DFT results

When RbPbCl3 (rubidium lead trichloride) [R-3, No. 148] (+1.6% biaxial strain in the (11-20) plane) is calculated with ωB97X, the calculated band gap is 9.00 eV. When As2SSe2 [C2/m, No. 12] (at 2 GPa) is calculated with r2SCAN+D3(BJ), the longest distance from S to its first shell of neighbours is 2.517 Å and the change in volume is -6.957 %. We ran HSE06 hybrid DFT on super-tetragonal bismuth iron oxide and found that its largest spin moment on one atom is 4.083 μB and its median energy of the optical transitions is 7.196 eV. Measurements on BiFeO3 (R3c) find an ordered moment of 3.9 μB (for Fe, give or take 0.2, including the spin that spreads onto neighbouring oxygen, at 5 K, by inelastic neutron scattering, on a single crystal). We ran GGA-PBEsol on Mg3Cd2ZnS6 [P3m1, No. 156] and found that its static permittivity is 8.1.